Calculated properties

PET-OMAD-S (machine-learned potential) run on Ca4NSbBr2 (I-4m2, #119), at p = 3 GPa finished: mean atomic volume = 24.1 Å³ per atom
r2SCAN run on chalcopyrite silver gallium telluride (remark: doubtful) finished: mean atomic volume = 30.7 Å³ per atom; vs measured: volume 29.51 Å³/atom (diffraction)